Simulation summary

DFT (r2SCAN) gives hexagonal Laves phase Al₂Hf a lattice parameter a of 5.227 Å and a c-axis lattice parameter of 8.661 Å. In the lab, it shows a = 5.241, c = 8.674 Å (powder X-ray diffraction).
PET-MAD-S 1.6 (machine-learned potential) gives B19 PtTi(100) (d_slab = 4.6 Å) a γ_surf of 1.76 J/m².
PBE+D3(BJ) gives a neutral Se vacancy in Ga2TeSe [P-6m2] (32-atom cell, from the pure elements) a defect formation energy of 3.08 eV.
DFT (r2SCAN) predicts that O₅TiW(100) [Pmn2₁, no. 31] (d_slab = 9.5 Å) (remark: doubtful: it includes the strain energy of another functional's geometry) has a γ_surf of 0.87 J/m².